First-principles data

CuPt-ordered GaAlAs2 was studied in SCAN, where its calculated direct band gap equals 1.126 eV.
Within SevenNet-l3i5 (machine-learned potential), CuCdScS3 (space group Cm) is found to have a K_0 of 59 GPa.
Within DFT-HSE06, tetragonal ZrTiAg2In2 (space group P-4m2, No. 115) is found to have a volume of 21.7 Å³ per atom.
Within DFT-HSE06, rhombohedral Co2NiCu3Sn6 (space group R-3, No. 148) is found to have a volume of 17.7 Å³ per atom.
trigonal Sn3C2Si3 (space group P3m1, No. 156) was studied in DFT-PBEsol, where its formation enthalpy equals 0.19 eV/atom.
Within DFT (LDA), orthorhombic Nb2TaMo (space group Pmmm, No. 47) is found to have an electronic DOS in a window of about ±0.2 eV centered on the Fermi energy of 1.075 states/eV per atom and an avg. Fermi velocity v_F of 5.644 10⁵ m/s.
Within DFT-r2SCAN, monoclinic HgScOSe (space group C2/m, No. 12) is found to have a hole eff. mass (directional harmonic avg.) of 0.594 m₀, a Voigt–Reuss–Hill shear modulus of 22.15 GPa, an E_VRH of 57.21 GPa, an isotropic Poisson ratio (VRH) of 0.292 and a polycrystalline longitudinal elastic wave velocity v_l of 3.208 km/s.
In experiments on BiSI (Pnma), the volume is 29.62 Å³/atom (diffraction). Within rev-vdW-DF2, trigonal bismuth sulfoiodide (space group P3m1, No. 156) is found to have a volume of 32.6 Å³ per atom.
Within DFT (LDA), hexagonal Fe6BSiGe (space group P-6, No. 174) (remark: doubtful: it includes the strain energy of another functional's geometry) is found to have a formation enthalpy of -0.30 eV/atom.
monoclinic Ba3SrI4Br4 (space group Pm, No. 6) was studied in DFT-PBEsol, where its effective mass of electrons equals 0.51 m₀.
Within DFT-PBEsol, tetragonal Au2InGaTe4 (space group I-42m, No. 121) is found to have a c44 of 23.89 GPa, an isotropic Poisson ratio (VRH) of 0.359, a polycrystalline longitudinal elastic wave velocity v_l of 3.188 km/s, a transverse wave speed c_T in a polycrystalline solid of 1.496 km/s and a Debye characteristic temperature from elastic data of 159.4 K.
Within HSE06+BSE, rhombohedral Lu4SiGe3O14 (space group R-3m, No. 166) is found to have a refractive index at λ = 589 nm from the Bethe–Salpeter equation of 1.994.